ScInGaN3 in P3m1, +1.5% biaxial strain in the (0001) plane; DFT (PBEsol); Hill shear modulus: 92.03 GPa; Hill-averaged Young's modulus: 236.6 GPa; elastic modulus C11: 336.8 GPa; elastic modulus C12: 124.6 GPa; elastic modulus C13: 90.99 GPa
ScMg in Pm-3m, on the lattice of ScAg; PET-MAD-S 1.6 (machine-learned potential); Hill shear modulus: 41.14 GPa; Hill-averaged Young's modulus: 105.5 GPa; elastic modulus C11: 101.9 GPa; elastic modulus C12: 69.65 GPa; elastic modulus C44: 75.53 GPa; Poisson's ratio ν_H in the Hill approximation: 0.281
zincblende AlAs in F-43m, +0.5% uniaxial strain along [111]; DFT (PBEsol); Hill shear modulus: 39.68 GPa; Hill-averaged Young's modulus: 100.4 GPa; strain energy: 0.218 meV/atom; axial stress under uniaxial loading (tensile positive): 0.611 GPa; Poisson's ratio ν_H in the Hill approximation: 0.265 [measured: unstrained AlAs (F-43m): shear modulus 44 GPa, Young's modulus 116 GPa; unstrained AlAs (zincblende, F-43m): Poisson's ratio 0.3]
A15 V3Sn; PET-OMAD-S (machine-learned potential); Hill shear modulus: 41.97 GPa; Hill-averaged Young's modulus: 116.0 GPa; elastic modulus C11: 240.6 GPa; elastic modulus C12: 125.5 GPa; elastic modulus C44: 33.89 GPa; Poisson's ratio ν_H in the Hill approximation: 0.382
zincblende GaAs; DFT (PBEsol); Hill shear modulus: 42.96 GPa; Hill-averaged Young's modulus: 106.9 GPa; elastic modulus C11: 109.7 GPa; elastic modulus C12: 49.86 GPa; elastic modulus C44: 54.73 GPa [measured: shear modulus 48.8 GPa (zincblende, isotropic polycrystal average), Young's modulus 119 GPa (single crystal), C11 118.8 GPa (single crystal, 293 K, ultrasonic), C12 54 GPa (cubic, single crystal, 298 K, adiabatic), C44 59.4 GPa (zinc blende)]
antifluorite Li2S in Fm-3m; DFT (PBEsol); Hill shear modulus: 33.69 GPa; Hill-averaged Young's modulus: 80.01 GPa; elastic modulus C11: 86.42 GPa; elastic modulus C12: 20.79 GPa; elastic modulus C44: 34.29 GPa; Poisson's ratio ν_H in the Hill approximation: 0.188
AlSb in F-43m, -1.5% uniaxial strain along [110]; DFT (PBEsol); Hill shear modulus: 29.20 GPa; Hill-averaged Young's modulus: 74.59 GPa; strain energy: 1.696 meV/atom; axial stress under uniaxial loading (tensile positive): -1.200 GPa; Poisson's ratio ν_H in the Hill approximation: 0.277 [measured: unstrained AlSb (F-43m): shear modulus 31.9 GPa; unstrained AlSb (zincblende, F-43m): Young's modulus 79.4 GPa (isotropic polycrystal average), Poisson's ratio 0.33]
B4 ZnO, +0.75% uniaxial strain along [0001]; DFT (PBEsol); Hill shear modulus: 39.92 GPa; Hill-averaged Young's modulus: 109.7 GPa; elastic modulus C11: 200.8 GPa; elastic modulus C12: 123.7 GPa; elastic modulus C13: 109.4 GPa [measured: unstrained ZnO (P63mc): Young's modulus 116 GPa (ceramic, 298 K, 1.8% porosity), C11 209.7 GPa (single crystal); unstrained ZnO (hexagonal, P63mc): C13 106.1 GPa; unstrained ZnO (wurtzite, P63mc): shear modulus 44 GPa (ceramic), C12 117.7 GPa (298 K)]
InScN2 in P3m1; DFT (PBEsol); Hill shear modulus: 46.82 GPa; Hill-averaged Young's modulus: 126.3 GPa; elastic modulus C11: 224.4 GPa; elastic modulus C12: 124.1 GPa; elastic modulus C13: 106.7 GPa
Ga3NAs2 in I-4m2; DFT (PBEsol); Hill shear modulus: 47.83 GPa; Hill-averaged Young's modulus: 122.0 GPa; elastic modulus C11: 162.4 GPa; elastic modulus C12: 48.87 GPa; elastic modulus C13: 66.22 GPa; elastic modulus C33: 127.3 GPa
Li2CaGeO4 in I-42m, +3% biaxial strain in the (001) plane; DFT (PBEsol); Hill shear modulus: 49.09 GPa; Hill-averaged Young's modulus: 122.6 GPa; elastic modulus C11: 185.2 GPa; elastic modulus C12: 17.51 GPa; elastic modulus C13: 55.77 GPa
LiBiSe2 in R-3m; PET-OMAD-S (machine-learned potential); Hill shear modulus: 22.10 GPa; Hill-averaged Young's modulus: 55.60 GPa; elastic modulus C11: 74.91 GPa; elastic modulus C12: 24.80 GPa; elastic modulus C13: 23.70 GPa; elastic modulus C33: 54.35 GPa
NiAg in I41/amd; EAM (force field); Hill shear modulus: 26.39 GPa; Hill-averaged Young's modulus: 74.03 GPa; elastic modulus C11: 139.0 GPa; elastic modulus C12: 129.1 GPa; elastic modulus C13: 113.3 GPa; elastic modulus C33: 153.2 GPa
rhombohedral NaN3; MACE-MPA-0+D3(BJ) (machine-learned potential); Hill shear modulus: 15.59 GPa; Hill-averaged Young's modulus: 40.52 GPa; elastic modulus C11: 46.75 GPa; elastic modulus C12: 13.74 GPa; elastic modulus C13: 24.83 GPa; elastic modulus C33: 117.3 GPa
rock-salt CaO in Fm-3m; DFT (PBEsol); Hill shear modulus: 80.12 GPa; Hill-averaged Young's modulus: 195.3 GPa; elastic modulus C11: 230.0 GPa; elastic modulus C12: 58.69 GPa; elastic modulus C44: 76.62 GPa; Poisson's ratio ν_H in the Hill approximation: 0.219 [measured: shear modulus 80.59 GPa (lime, 298 K), Young's modulus 181 GPa (polycrystal, 273 K), C11 219.4 GPa (Brillouin scattering), C12 62.4 GPa (298 K, quoted from Dragoo and Spain), C44 80.6 GPa (cubic), Poisson's ratio 0.21 (lime)]
Ag2CuSn in I-4m2; PET-MAD-S 1.6 (machine-learned potential) (remark: doubtful: it relaxed to a cell whose proportions differ from the given one's by over 8%); Hill shear modulus: 15.53 GPa; Hill-averaged Young's modulus: 44.10 GPa; elastic modulus C11: 122.6 GPa; elastic modulus C12: 61.65 GPa; elastic modulus C13: 89.92 GPa; elastic modulus C33: 99.71 GPa
NbRuN in P4/nmm; PET-OMat-S (machine-learned potential); Hill shear modulus: 149.1 GPa; Hill-averaged Young's modulus: 378.5 GPa; elastic modulus C11: 457.9 GPa; elastic modulus C12: 264.4 GPa; elastic modulus C13: 150.5 GPa; elastic modulus C33: 434.1 GPa
cubic VFeSb; DFT (PBEsol); Hill shear modulus: 64.14 GPa; Hill-averaged Young's modulus: 171.8 GPa; elastic modulus C11: 310.4 GPa; elastic modulus C12: 112.7 GPa; elastic modulus C44: 47.68 GPa
Cu3AsS4 in I-42m; DFT (PBEsol); Hill shear modulus: 33.57 GPa; Hill-averaged Young's modulus: 88.97 GPa; elastic modulus C11: 113.3 GPa; elastic modulus C12: 69.94 GPa; elastic modulus C13: 71.33 GPa; elastic modulus C33: 111.3 GPa [measured: Cu3AsS4 (phase not stated): shear modulus 47.5 GPa (298 K, ultrasound), Young's modulus 132 GPa (298 K)]
HfSiC2 in P-4m2; DFT (PBEsol); Hill shear modulus: 37.85 GPa; Hill-averaged Young's modulus: 106.0 GPa; elastic modulus C11: 322.9 GPa; elastic modulus C12: 65.22 GPa; elastic modulus C13: 131.1 GPa; elastic modulus C33: 282.6 GPa
cubic Mg2Si; PET-OMAD-S (machine-learned potential); Hill shear modulus: 40.95 GPa; Hill-averaged Young's modulus: 97.17 GPa; elastic modulus C11: 107.3 GPa; elastic modulus C12: 23.81 GPa; elastic modulus C44: 40.42 GPa; Γ-point frequency of the computational cell's topmost phonon branch: 318.1 cm⁻¹ [measured: shear modulus 47.6 GPa (single crystal, isotropic average of measured single-crystal elastic constants), Young's modulus 117.7 GPa, C11 121 GPa, C12 22 GPa, C44 46.4 GPa (300 K)]
α-CsCl in Pm-3m, at 1.5 GPa; PET-OMAD-S (machine-learned potential); Hill shear modulus: 14.31 GPa; Hill-averaged Young's modulus: 36.20 GPa; elastic modulus C11: 45.49 GPa; elastic modulus C12: 15.70 GPa; elastic modulus C44: 13.93 GPa; Poisson's ratio ν_H in the Hill approximation: 0.265 [measured: CsCl (Pm-3m) at ambient pressure: shear modulus 10.1 GPa (298 K, Hill average of single-crystal elastic constants, ultrasonic), C44 8 GPa (single crystal, 293 K, ultrasonic); CsCl (cesium chloride, Pm-3m) at ambient pressure: C11 36.4 GPa, C12 9.2 GPa; CsCl (cubic, Pm-3m) at ambient pressure: Young's modulus 25 GPa (polycrystal, 293 K), Poisson's ratio 0.27 (293 K, polycrystal average from single-crystal data)]
Pd2CuAu in P3m1; PET-OMat-S (machine-learned potential); Hill shear modulus: 42.42 GPa; Hill-averaged Young's modulus: 116.4 GPa; elastic modulus C11: 209.9 GPa; elastic modulus C12: 133.8 GPa; elastic modulus C13: 108.7 GPa; elastic modulus C33: 237.2 GPa
InPS4 in I-4; PET-OMat-S+D3(BJ) (machine-learned potential); Hill shear modulus: 11.98 GPa; Hill-averaged Young's modulus: 30.58 GPa; elastic modulus C11: 36.34 GPa; elastic modulus C12: 7.51 GPa; elastic modulus C13: 23.05 GPa; elastic modulus C33: 34.94 GPa [measured: C11 43.8 GPa (Brillouin scattering), C12 9.02 GPa (Brillouin scattering), C13 23.8 GPa (Brillouin scattering), C33 40.56 GPa (Brillouin scattering)]
CoPtAgAl3 in P4mm; PET-OMat-S (machine-learned potential); Hill shear modulus: 34.76 GPa; Hill-averaged Young's modulus: 95.91 GPa; elastic modulus C11: 152.0 GPa; elastic modulus C12: 134.8 GPa; elastic modulus C13: 116.0 GPa; elastic modulus C33: 158.3 GPa
B1 InN; PET-OMAD-S (machine-learned potential); Hill shear modulus: 99.70 GPa; Hill-averaged Young's modulus: 250.7 GPa; elastic modulus C11: 270.6 GPa; elastic modulus C12: 122.7 GPa; elastic modulus C44: 121.8 GPa; Poisson's ratio ν_H in the Hill approximation: 0.257
NaCl-type TlI; DFT (PBE); Hill shear modulus: 5.95 GPa; Hill-averaged Young's modulus: 15.57 GPa; elastic modulus C11: 32.16 GPa; elastic modulus C12: 4.32 GPa; elastic modulus C44: 3.08 GPa
TaVN2 in P-6m2; DFT (PBEsol); Hill shear modulus: 255.0 GPa; Hill-averaged Young's modulus: 615.9 GPa; elastic modulus C11: 646.7 GPa; elastic modulus C12: 200.0 GPa; elastic modulus C13: 149.0 GPa; elastic modulus C33: 888.5 GPa
NaInO2 in R-3m, -2.25% uniaxial strain along [0001]; DFT (PBEsol); Hill shear modulus: 62.64 GPa; Hill-averaged Young's modulus: 157.1 GPa; elastic modulus C11: 229.6 GPa; elastic modulus C12: 78.88 GPa; elastic modulus C13: 54.51 GPa
Al2SbP in P-4m2; PET-OMAD-S (machine-learned potential); Hill shear modulus: 33.40 GPa; Hill-averaged Young's modulus: 85.55 GPa; Γ-point frequency of the computational cell's topmost phonon branch: 385.1 cm⁻¹; ΔH_mix relative to AlSb (F-43m) and AlP (F-43m): 58.87 meV/atom; Poisson's ratio ν_H in the Hill approximation: 0.281; longitudinal wave velocity of the polycrystalline aggregate: 5.585 km/s
bcc Nb, at 6 GPa; PET-OMAD-S (machine-learned potential); Hill shear modulus: 25.32 GPa; Hill-averaged Young's modulus: 72.35 GPa; elastic modulus C11: 222.9 GPa; elastic modulus C12: 141.1 GPa; elastic modulus C44: 18.19 GPa; Poisson's ratio ν_H in the Hill approximation: 0.428 [measured: Nb (Im-3m) at ambient pressure: C44 28.7 GPa (single crystal, 300 K), Poisson's ratio 0.38 (annealed); Nb (bcc, Im-3m) at ambient pressure: shear modulus 37.5 GPa, Young's modulus 103 GPa (298 K), C11 242 GPa, C12 133.19 GPa (single crystal)]
TaRhCo2 in P4/mmm; PET-OMAD-S (machine-learned potential); Hill shear modulus: 141.2 GPa; Hill-averaged Young's modulus: 355.2 GPa; elastic modulus C11: 383.3 GPa; elastic modulus C12: 205.5 GPa; elastic modulus C13: 164.6 GPa; elastic modulus C33: 364.1 GPa